DFT results

| crystal | space group | system | functional | remark | result | measured |
|---|---|---|---|---|---|---|
| V<sub>2</sub>H | I4<sub>1</sub>/amd, No. 141 | Ni atom occupying a vanadium lattice site, doped with 12.5% nickel | GGA-PBEsol | - | density of states within about 0.4 eV of the Fermi level 0.687 states/eV per atom | - |
| Cs2PtCl6 | Fm-3m | Se substituting for Cl, 1 in 24 | r2SCAN0 | doubtful | calculated widest gap near the Fermi level 2.660 eV | undoped Cs2PtCl6 (Fm-3m): optical gap = 2.16 eV (powder) |
| SrGaAl2Si | P-3m1 | (11-20) surface, 6.3 Å film | GGA-PBE | - | mean distance to the nearest neighbour 2.641 Å; distance between the film's outermost nuclei 4.539 Å; shortest distance between two atoms 2.461 Å | - |
| Ga₂AlInP₄(010) slab | No. 8 | d_slab = 5.9 Å | GGA-PBEsol | doubtful: it includes the strain energy of another functional's geometry | surface energy 0.79 J/m2 | - |